Calculations on Cd2Se3Zn (I212121) with hybrid DFT (HSE06) yield a formation energy of -0.66 eV atom⁻¹.
Calculations on In2Te4Zn (P-42m) with DFT (r2SCAN) (remark: doubtful) yield a direction-averaged optical dielectric constant of 8.639 and a mean long-wavelength refractive index of 2.939.
With optB88-vdW, we obtain for Cd3HgPt4 (I4/mmm) an average DOS within approximately ±0.2 eV of the Fermi level of 0.261 states/eV per atom.
Calculations on Cd2InPN4 (Pmn21) (on the lattice of Mg2InPN4) with r2SCAN+D4 (remark: without LO-TO splitting) yield a highest Γ-point phonon frequency of 1049 cm^-1.
With hybrid DFT (HSE06), we obtain for Cs3F4Tl (R3m) (-1% equibiaxial strain in (0001)) a calculated band gap of 5.18 eV.
With DFT-LDA, we obtain for RbInO2 (R-3m) (+3% uniaxial strain along [0001]) an average volume per atom of 15.1 Å³ per atom.
With PET-OMat-S (machine-learned potential), we obtain for IrNaS2 (P3m1) (remark: without LO-TO splitting) a highest Γ-point phonon frequency of 354 cm^-1.
With BLYP, we obtain for Ge2N2O (Cmc21) (uniaxially strained by -1% along [010]) an elastic strain energy of 0.605 meV/atom and an axial stress under uniaxial loading (tensile positive) of -1.311 GPa.
With PET-OMat-S (machine-learned potential), we obtain for HfPdSi2Zn (I-4m2) an elastic constant C44 of 51.90 GPa, a ν_VRH of 0.344, a longitudinal sound velocity v_l (polycrystalline) of 4.963 km s⁻¹, a shear sound speed (polycrystalline) of 2.422 km s⁻¹ and an elastic Debye temperature θ_D of 324.2 K.
Calculations on AsB4N2P (Pm) (under 1.5 GPa pressure) with DFT (r2SCAN) yield an average volume per atom of 9.0 Å³ per atom.
With DFT (PBEsol), we obtain for Ba2BiO6Ta (C2/m) (+1% equibiaxial strain in (100)) an average volume per atom of 15.7 Å³ per atom.
With DFT-LDA, we obtain for CsF4TlZn (I4mm) (remark: without LO-TO splitting) a highest Γ-point phonon frequency of 407 cm^-1.
Calculations on BiBrCa4Te2 (I4/mmm) with SOGGA11 yield a wavenumber of the lowest-lying optical phonon at the Brillouin zone centre (negative if imaginary) of 44.64 cm^-1.
Calculations on CoSiSr (P4/nmm) with DFT (r2SCAN) yield an average volume per atom of 22.9 Å³ per atom.
With r2SCAN+SOC, we obtain for C2CoLu (Amm2) (remark: doubtful) an average Fermi velocity of 2.515 10⁵ m/s.
With r2SCAN+D3(BJ), we obtain for alpha-As2Te3 (+1% equibiaxial strain in (001)) (remark: without LO-TO splitting) a highest Γ-point phonon frequency of 203 cm^-1. When unstrained As2Te3 (alpha, monoclinic, C2/m) is measured, the highest zone-centre phonon is 200 cm⁻¹ (powder, 300 K, Raman spectroscopy).
With hybrid DFT (HSE06), we obtain for InNZr2 (P63/mmc) (-1.5% equibiaxial strain in (0001)) an average DOS within approximately ±0.2 eV of the Fermi level of 0.313 states/eV per atom, an elastic strain energy of 6.199 meV/atom and an average in-plane normal stress (+ tensile, − compressive) of -4.077 GPa.
Calculations on Au2F8LiNa (C2/m) (+3.6% equibiaxial strain in (001)) with PBE0 yield a calculated band gap of 5.35 eV.
With DFT (PBEsol), we obtain for BrHfI5Rb2 (I4mm) a direction-averaged optical dielectric constant of 4.323, a mean long-wavelength refractive index of 2.079 and a birefringence Δn (n_e − n_o) of -0.047.
With DFT (r2SCAN), we obtain for Br2KRb (Fm-3m) (using the RbKCl2 cell parameters) (remark: without LO-TO splitting) a highest Γ-point phonon frequency of 123 cm^-1.
With hybrid DFT (HSE06), we obtain for Co2PbZn (Immm) (remark: doubtful: this method may have relaxed the cell to another structure than the given one) a net magnetization of 0.98 μ_B/atom.
Calculations on NbMoRuC (P-6m2) with DFT-LDA yield an average volume per atom of 12.9 Å³ per atom.
Calculations on Tl4O4ClFI2 (Fmm2) with r2SCAN+D3(BJ) yield a formation energy of -0.87 eV atom⁻¹.
With N12, we obtain for CuGeNb2 (P4/mmm) a wavenumber of the lowest-lying optical phonon at the Brillouin zone centre (negative if imaginary) of 122.2 cm^-1.
With DFT (PBEsol), we obtain for CuNbRu2 (P4/mmm) a formation energy of -0.08 eV atom⁻¹.
With DFT (r2SCAN), we obtain for HfO4Ti (Pmc21) a wavenumber of the lowest-lying optical phonon at the Brillouin zone centre (negative if imaginary) of 28.02 cm^-1, a directionally averaged lattice thermal conductivity κ_L at 300 K of 3.080 W/m·K and an isotopically pure lattice thermal conductivity κ_pure at 300 K, averaged over x, y and z of 3.083 W/m·K.
Calculations on Al5Cd (P-1) with DFT (PBEsol) yield a wavenumber of the lowest-lying optical phonon at the Brillouin zone centre (negative if imaginary) of 64.89 cm^-1.
With DFT-LDA, we obtain for AsLa2Sb (R-3m) an average volume per atom of 30.3 Å³ per atom.
Calculations on Mg3NiO4 (Pm-3m) (uniaxially strained by +3% along [110]) with DFT (PBEsol) yield a net magnetization of 0.00 μ_B/atom.
With DFT (r2SCAN), we obtain for N2PRb (Fd-3m) a calculated E_g^dir of 3.588 eV.
Calculations on AuPdTi6 (Pm-3) with EAM (force field) (remark: without LO-TO splitting) yield a highest Γ-point phonon frequency of 385 cm^-1.
With DFT-LDA, we obtain for AlP (P42/mnm) (remark: without LO-TO splitting) a highest Γ-point phonon frequency of 467 cm^-1.